DFT results

formula  system  method  calculated lowest direct bandgap [eV]  lab value
2H-WSe2  under biaxial strain of -0.75% in the (0001) plane  HSE06@PBE  2.291  unstrained WSe2 (P63/mmc): smallest direct gap = 1.62 eV (spectroscopic ellipsometry)